[r2SCAN] monoclinic Al2Ga3InAs2Sb4 (space group C2): mean distance from In to its 6 nearest neighbours = 2.993 Å, mean distance from Ga to its 6 nearest neighbours = 2.896 Å
[PBE0+D3(BJ)-ATM] rutile titanium dioxide(110) slab, 6.5 Å film: calculated smallest direct gap = 4.793 eV; vs observed: bulk TiO2 (rutile, P42/mnm): smallest direct gap = 3.2 eV
[PBEsol] rhombohedral HfSiC2(11-20) slab (space group R3m), 4.9 Å film: surface energy = 1.96 J/m²
[PBE] orthorhombic PtCoSi2 (space group Pmc2_1): lattice constant a = 3.407 Å, lattice constant b = 5.957 Å, lattice constant c = 5.312 Å
[PBEsol] orthorhombic Pt3Ge2 (space group Cmcm): volume = 16.0 Å³ per atom; vs observed: Pt3Ge2 (Pnma): volume = 15.83 Å³/atom (diffraction)
[PBE] monoclinic Si5C3Ge2 (space group Cm), neutral Si antisite on the C site (site 1 of 3), 30-atom cell: density of states within about 0.4 eV of the Fermi level = 0.131 states/eV per atom
[r²SCAN+rVV10] rhombohedral molybdenum disulphide, atomically thin sheet, 1 layer: electron affinity = 4.36 eV; vs observed: MoS2 (P63/mmc): electron affinity = 4 eV
[PBE] orthorhombic ordered NbAs0.5P0.5(010) slab (space group Imm2), 3.4 Å film (remark: doubtful: it includes the strain energy of another functional's geometry): surface energy = 1.81 J/m²
[r2SCAN] sodium thiophosphate (Na3PS4), slab cut parallel to the (001) plane, about 14 Å thick (on the ordered crystal's own axes): ionization energy = 6.02 eV
[PBE] CoNiAl2 (space group Pmm2): density of states within about 0.2 eV of the Fermi level = 0.620 states/eV per atom, mean Fermi velocity = 3.127 10⁵ m/s
[PBE] IrMn3, slab cut parallel to the (0001) plane, about 8 Å thick: work function = 5.01 eV
[r²SCAN+rVV10] TaNbP2 (space group Cm), (010) surface, 6.7 Å film (remark: doubtful: it includes the strain energy of another functional's geometry): surface energy = 3.01 J/m²